Calculated properties

Calculations on Cd2SbPTe6 [Cm] with PBE+D3(BJ) yield a lattice parameter a of 7.197 Å, a cell length b of 12.86 Å, a c of 6.486 Å, a density ρ of 6.449 g/cc, a nearest-neighbor distance averaged over all atoms of 2.745 Å and an angle between the a and c axes of the conventional cell of 101.3 degrees.

With DFT-PBE, we obtain for ordered Mg0.5Hg0.25Zn0.25O [P4mm, #99] (ordered, space group P4mm, 57% unlike pairs) a lattice parameter a of 2.989 Å, a c of 10.60 Å, a density ρ of 6.641 g/cc and a nearest-neighbor distance averaged over all atoms of 2.070 Å.

With PBE+D3(BJ), we obtain for ReMo2WS8 [P-6m2, #187] a lattice parameter a of 3.148 Å, a c of 24.02 Å, a density ρ of 6.593 g/cc and a nearest-neighbor distance averaged over all atoms of 2.401 Å.

Calculations on ordered Na0.5Li0.5TaO3 [R3, #146] with DFT-PBE yield a lattice parameter a of 5.398 Å, a c of 13.89 Å, a density ρ of 6.931 g/cc, a nearest-neighbor distance averaged over all atoms of 2.001 Å, a minimum distance from Na to its nearest neighbors of 2.320 Å and a largest Na–ligand distance in the first coordination shell of 2.581 Å.

With DFT-PBEsol, we obtain for Ru2P [Pnma, #62] (-1% equibiaxial strain in (001)) a lattice parameter a of 5.767 Å, a cell length b of 3.798 Å, a c of 7.011 Å, a density ρ of 10.08 g/cc, a nearest-neighbor distance averaged over all atoms of 2.279 Å and a minimum distance from Ru to its nearest neighbors of 2.263 Å. When Ru2P (Pnma) is measured, a = 5.902, b = 3.859, c = 6.896 Å (diffraction, on the paper's own axes). When unstrained Ru2P (Pnma) is measured, the density is 9.855 g/cm³ (x-ray).

With rVV10, we obtain for MgGe2PbO5 [P3m1, #156] (0.5 GPa) a lattice parameter a of 3.359 Å, a c of 13.71 Å, a density ρ of 5.662 g/cc and a nearest-neighbor distance averaged over all atoms of 2.120 Å.

With DFT-PBEsol, we obtain for Sc3Y2N5 [C2/m, #12] (uniaxial strain ε = +3% along [100]) a lattice parameter a of 11.18 Å, a cell length b of 3.263 Å, a c of 8.075 Å, a density ρ of 5.013 g/cc, a nearest-neighbor distance averaged over all atoms of 2.248 Å and a minimum distance from Y to its nearest neighbors of 2.339 Å.

With DFT-PBE, we obtain for ordered In0.5Al0.5Sb [R3m, #160] (2 GPa) a lattice parameter a of 4.481 Å, a c of 21.97 Å, a density ρ of 5.025 g/cc, a nearest-neighbor distance averaged over all atoms of 2.702 Å, a minimum distance from Sb to its nearest neighbors of 2.657 Å and a largest Sb–ligand distance in the first coordination shell of 2.825 Å.

Calculations on SnHfS4 [Imma, #74] with DFT-r2SCAN yield a lattice parameter a of 7.313 Å, a cell length b of 7.351 Å, a c of 10.53 Å, a density ρ of 4.993 g/cc and a nearest-neighbor distance averaged over all atoms of 2.554 Å.

Calculations on 1T-HfS2 [P-3m1, #164] (+0.5% equibiaxial strain in (0001)) with PBE+D3(BJ) yield a lattice parameter a of 3.623 Å, a c of 5.735 Å, a density ρ of 6.179 g/cc, a nearest-neighbor distance averaged over all atoms of 2.545 Å, a minimum distance from Hf to its nearest neighbors of 2.545 Å and a largest Hf–ligand distance in the first coordination shell of 2.545 Å. Experimentally, unstrained HfS2 (C6, P-3m1) has a = 3.622, c = 5.88 Å. Experimentally, unstrained HfS2 (P-3m1) has a density of 6.03 g/cm³.

Calculations on TaNbCN [P4/mmm] (-1.2% biaxial strain in the (001) plane) with DFT-r2SCAN yield a lattice parameter a of 3.099 Å, a c of 4.471 Å, a density ρ of 11.60 g/cc, a nearest-neighbor distance averaged over all atoms of 2.191 Å, a minimum distance from Nb to its nearest neighbors of 2.191 Å and a largest Nb–ligand distance in the first coordination shell of 2.236 Å.

Calculations on ordered GaSe0.75S0.25 [P3m1, #156] (-3% equibiaxial strain in (0001)) with r²SCAN+D3(BJ) yield a lattice parameter a of 3.599 Å, a c of 32.33 Å, a density ρ of 5.017 g/cc, a nearest-neighbor distance averaged over all atoms of 2.393 Å, a minimum distance from Se to its nearest neighbors of 2.413 Å and a largest Se–ligand distance in the first coordination shell of 2.414 Å.

With DFT-PBE, we obtain for ordered Sn0.75Ge0.25O2 [Pmm2, #25] a lattice parameter a of 6.717 Å, a cell length b of 6.733 Å, a c of 6.325 Å, a density ρ of 6.465 g/cc and a nearest-neighbor distance averaged over all atoms of 2.004 Å.

With DFT-PBE, we obtain for Cu2ZnSnS4 [I-4] a lattice parameter a of 5.472 Å, a c of 10.94 Å, a density ρ of 4.455 g/cc and a nearest-neighbor distance averaged over all atoms of 2.345 Å. Measurements on it find a = 5.427, c = 10.84 Å (kesterite) and a density of 4.6 g/cm³ (kesterite, X-ray density from cell and atomic weights, approximate).

Calculations on Ni3IrSi4 [Pm, #6] (-2% equibiaxial strain in (100)) with DFT-PBE yield a lattice parameter a of 5.369 Å, a cell length b of 3.293 Å, a c of 5.716 Å, a density ρ of 7.896 g/cc, a nearest-neighbor distance averaged over all atoms of 2.312 Å and a minimum distance from Ir to its nearest neighbors of 2.359 Å.

Calculations on AlGa2N2As [P3m1, #156] (uniaxial strain ε = +1.2% along [11-20]) with DFT-PBEsol yield a lattice parameter a of 3.357 Å, a c of 8.693 Å, a density ρ of 5.239 g/cc, a nearest-neighbor distance averaged over all atoms of 2.008 Å, a minimum distance from N to its nearest neighbors of 1.902 Å and a largest N–ligand distance in the first coordination shell of 2.028 Å.

Calculations on SnVAs2Cl2 [P2/m, #10] (0.5 GPa) with rVV10 yield a lattice parameter a of 5.596 Å, a cell length b of 3.292 Å, a c of 7.792 Å, a density ρ of 4.791 g/cc and a nearest-neighbor distance averaged over all atoms of 2.478 Å.

Calculations on Mo2TaN3 [P-6m2, #187] (uniaxial strain ε = +1% along [0001]) with DFT-PBEsol yield a lattice parameter a of 2.847 Å, a c of 17.27 Å, a density ρ of 11.36 g/cc, a nearest-neighbor distance averaged over all atoms of 2.179 Å, a minimum distance from N to its nearest neighbors of 2.161 Å and a largest N–ligand distance in the first coordination shell of 2.216 Å.

Calculations on CuAg2Cr9O16 [P-4m2, #115] with PBE+U yield a lattice parameter a of 6.021 Å and a c of 8.826 Å.

Calculations on WZnSr2O6 [P21/c, #14] (uniaxial strain ε = -0.75% along [010]) with DFT-PBEsol yield a lattice parameter a of 5.622 Å, a cell length b of 5.565 Å, a c of 9.718 Å, a density ρ of 6.965 g/cc, a nearest-neighbor distance averaged over all atoms of 2.057 Å and a minimum distance from W to its nearest neighbors of 1.924 Å. In the lab, WZnSr2O6 (P21/c) shows a = 5.632 Å (powder XRD, on the paper's own axes).

With DFT-PBE, we obtain for AuBr [I41/amd] (at 2 GPa) a lattice parameter a of 7.020 Å, a density ρ of 8.162 g/cc, a nearest-neighbor distance averaged over all atoms of 2.452 Å, a minimum distance from Br to its nearest neighbors of 2.452 Å, a largest Br–ligand distance in the first coordination shell of 2.452 Å and a (V − V0)/V0 of -13.67 %. Experiment gives AuBr (I41/amd) at ambient pressure a = 6.94, c = 9.252 Å (diffraction). Experiment gives AuBr (phase not stated) at ambient pressure a density of 7.9 g/cm³.

Calculations on CuNaH2O2 [C2, #5] with DFT-PBEsol yield a lattice parameter a of 6.077 Å, a cell length b of 6.077 Å, a c of 2.941 Å, a density ρ of 3.686 g/cc, a nearest-neighbor distance averaged over all atoms of 1.396 Å and an angle between the a and c axes of the conventional cell of 90.27 degrees.

With DFT-PBEsol, we obtain for wurtzite InN [P63mc] (-1% biaxial strain in the (11-20) plane) a lattice parameter a of 3.521 Å, a c of 5.659 Å, a density ρ of 6.975 g/cc, a nearest-neighbor distance averaged over all atoms of 2.149 Å, a minimum distance from N to its nearest neighbors of 2.149 Å and a largest N–ligand distance in the first coordination shell of 2.157 Å. When unstrained InN (P63mc) is measured, a = 3.53 Å (300 K). When unstrained InN (hexagonal, P63mc) is measured, the density is 6.88 g/cm³ (298 K).

Calculations on IrLaGe [I41md, #109] (uniaxial strain ε = -1.6% along [001]) with DFT-r2SCAN yield a lattice parameter a of 4.410 Å, a c of 13.98 Å, a density ρ of 9.864 g/cc, a nearest-neighbor distance averaged over all atoms of 2.653 Å, a minimum distance from Ir to its nearest neighbors of 2.442 Å and a largest Ir–ligand distance in the first coordination shell of 2.445 Å.